AgNi2Te4 (Fd-3m); PET-OMat-S (machine-learned potential); longitudinal speed of sound in a polycrystal: 3.498 km/s; transverse speed of sound in a polycrystal: 1.647 km/s; elastic Debye temperature: 189.6 K
Al5BN3P3 (Cm); LDA; density of states within about 0.4 eV of the Fermi level: 0.061 states/eV per atom
InGaPAs (R3m), +1.5% biaxial strain in the (0001) plane, other dimensions held; PET-MAD-S 1.6 (machine-learned potential) (remark: without LO-TO splitting); top optical phonon: 312 cm⁻¹
Ni3Co3Cu2 (P-4m2); EAM (force field); bulk modulus: 167 GPa
Cd6SeSTe4 (P3), under uniaxial strain of +2.4% in the [1-100] direction, other dimensions fixed; LDA (remark: doubtful: the gap is so narrow that the bands may be inverted); hole mass (harmonic mean over directions): 0.120 m_e
In3GaSe3S, sheet, +1.5% biaxial strain in its plane; PBE; mean electron mass: 0.18 electron masses
Td-WTe2, +2% axial strain in the [010] direction; PBE+D3(BJ); lattice constant a: 3.472 Å; lattice constant b: 6.388 Å; lattice constant c: 13.47 Å; density: 9.761 g/cm³; mean distance to the nearest neighbour: 2.745 Å; shortest distance from W to its first shell of neighbours: 2.708 Å [experiment: WTe2 (Td orthorhombic, Pmn21): a = 6.282, c = 14.07 Å (300 K, powder XRD, on the paper's own axes); unstrained WTe2 (Pmn21): density 9.43 g/cm³]
Zn3Cd3S5Se (P3m1); PBEsol; mean electron mass: 0.12 electron masses